Computed values

Q: What does GGA-PBE give for Bi2O2Se (I4/mmm)?
A: The hole effective mass m_h* harmonically averaged over directions is 0.493 m0.
Experimentally, it has a hole mass of 0.3 m_e (single crystal, transverse, ARPES).

Task: estimate the r²SCAN result for CSiO₄ (P3̄m1) (remark: doubtful).
Answer: hole effective mass m_h* harmonically averaged over directions 1.279 m0

Q: What does GGA-PBE give for ZrSi₇C₈ (P3m1)?
A: The hole effective mass m_h* harmonically averaged over directions is 0.883 m0.

Q: What does GGA-PBE give for InAl₃Sb₄ (Amm2) (ε_[001] = -1%, uniaxial)?
A: The hole effective mass m_h* harmonically averaged over directions is 0.119 m0, the strain energy E_s is 0.474 meV per atom and the σ_uniaxial (tensile > 0) is -0.472 GPa.

Q: What does PBE+D3(BJ) give for HfPtS₄ (P2/m) (biaxial ε_∥ = -0.75%, (100) plane)?
A: The hole effective mass m_h* harmonically averaged over directions is 0.569 m0, the strain energy E_s is 1.106 meV per atom and the half-trace of the in-plane stress tensor (compression negative) is -1.135 GPa.

Task: estimate the LDA result for W4SSe7 (P3m1) (-3% uniaxial strain along [11-20], other dimensions held).
Answer: hole effective mass m_h* harmonically averaged over directions 1.030 m0

Q: What does GGA-PBEsol give for K₂Si₂O₅ (I4₁/a) (biaxial ε_∥ = +1%, (110) plane) (remark: doubtful)?
A: The hole effective mass m_h* harmonically averaged over directions is 5.450 m0.

Task: estimate the GGA-PBEsol result for Na3Ba3BiP2 (P-6) (+1.8% shear strain between [0001] and [11-20]).
Answer: hole effective mass m_h* harmonically averaged over directions 0.225 m0, strain energy E_s 0.744 meV per atom and tangential stress 0.437 GPa

Q: What does rev-vdW-DF2 give for Ge2BiGaS5 (P3m1)?
A: The hole effective mass m_h* harmonically averaged over directions is 0.508 m0.

Task: estimate the LAK result for SnBr₄ (P2₁/c) (remark: doubtful).
Answer: hole effective mass m_h* harmonically averaged over directions 1.376 m0

Q: What does rev-vdW-DF2 give for Sr₃SnI₈ (P3m1) (remark: doubtful)?
A: The hole effective mass m_h* harmonically averaged over directions is 4.073 m0.

Task: estimate the GGA-PBE result for InGaO₃ (Cm) (shear strain of +2.25% between the [010] and [100] directions) (remark: doubtful).
Answer: hole effective mass m_h* harmonically averaged over directions 2.671 m0

Q: What does rev-vdW-DF2 give for BaSnO2 (P4mm)?
A: The hole effective mass m_h* harmonically averaged over directions is 0.977 m0, the G_VRH is 26.97 GPa, the E_VRH is 70.42 GPa, the C11 is 100.5 GPa and the C12 is 82.39 GPa.

Q: What does revTPSS give for AuCu₇O₄ (C2/m)?
A: The hole effective mass m_h* harmonically averaged over directions is 0.503 m0.

Q: What does WC give for AlIn2Ga3N6 (Cm)?
A: The hole effective mass m_h* harmonically averaged over directions is 0.331 m0.

Task: estimate the WC result for TiSi₂O₆ (C2) (biaxial ε_∥ = -3%, (001) plane).
Answer: hole effective mass m_h* harmonically averaged over directions 2.690 m0

Task: estimate the GGA-PBEsol result for YAlN₂ (Pmmn).
Answer: hole effective mass m_h* harmonically averaged over directions 0.420 m0

Task: estimate the LDA result for Na₄ZrCO₆ (C2) (biaxial ε_∥ = -1.5%, (010) plane) (remark: doubtful).
Answer: hole effective mass m_h* harmonically averaged over directions 2.869 m0

Task: estimate the GGA-PBE result for SnGe₃O₈ (Pmmm).
Answer: hole effective mass m_h* harmonically averaged over directions 1.460 m0

Task: estimate the TPSS result for cubic perovskite RbGeI₃ (using the CsGeI₃ cell parameters).
Answer: hole effective mass m_h* harmonically averaged over directions 0.066 m0

Task: estimate the LDA result for CrO₃ (Ama2) (ε_[100] = +3%, uniaxial) (remark: doubtful).
Answer: hole effective mass m_h* harmonically averaged over directions 2.053 m0

Q: What does GLLB-SC give for NaBiTi₂O₆ (P4mm) (at 2 GPa)?
A: The hole effective mass m_h* harmonically averaged over directions is 0.597 m0.

Task: estimate the GGA-PBE result for CsLiSO (P3m1) (using the RbLiSO cell parameters).
Answer: hole effective mass m_h* harmonically averaged over directions 4.632 m0

Q: What does GGA-PBE give for a 2D sheet of BiSb₃Se₃Te₃ (in-plane ε_xx = ε_yy = +1.2%)?
A: The hole effective mass m_h* harmonically averaged over directions is 0.729 m0.

Task: estimate the MS2 result for SnSiGe₂O₈ (P1̄) (biaxial ε_∥ = -0.5%, (001) plane).
Answer: hole effective mass m_h* harmonically averaged over directions 1.358 m0, strain energy E_s 0.643 meV per atom and half-trace of the in-plane stress tensor (compression negative) -2.182 GPa

Task: estimate the r²SCAN+D3(BJ) result for GaAl₆N₇ (R3m) (biaxial ε_∥ = -3%, (0001) plane).
Answer: hole effective mass m_h* harmonically averaged over directions 0.707 m0

Task: estimate the r²SCAN result for Y₂O₂Te (I4/mmm) (biaxial ε_∥ = +1%, (001) plane).
Answer: hole effective mass m_h* harmonically averaged over directions 0.449 m0, strain energy E_s 2.488 meV per atom and half-trace of the in-plane stress tensor (compression negative) 2.091 GPa

Q: What does r²SCAN give for M'-LuTaO₄ (ε_[010] = +1.5%, uniaxial)?
A: The hole effective mass m_h* harmonically averaged over directions is 1.852 m0, the strain energy E_s is 0.687 meV per atom and the σ_uniaxial (tensile > 0) is 1.287 GPa.

Q: What does rev-vdW-DF2 give for Ga₂SeS (P6̄m2)?
A: The hole effective mass m_h* harmonically averaged over directions is 0.273 m0.

Task: estimate the RPBE result for cubic perovskite BaZrO₃ (biaxial ε_∥ = +3%, (001) plane) (remark: doubtful).
Answer: hole effective mass m_h* harmonically averaged over directions 1.377 m0

Task: estimate the GGA-PBE result for Ta₂VNbO₁₀ (Amm2) (at 10 GPa) (remark: doubtful).
Answer: hole effective mass m_h* harmonically averaged over directions 1.388 m0

Task: estimate the GGA-PBE result for Nb₂O₅ (Cmmm) (ε_[001] = +1%, uniaxial).
Answer: hole effective mass m_h* harmonically averaged over directions 2.142 m0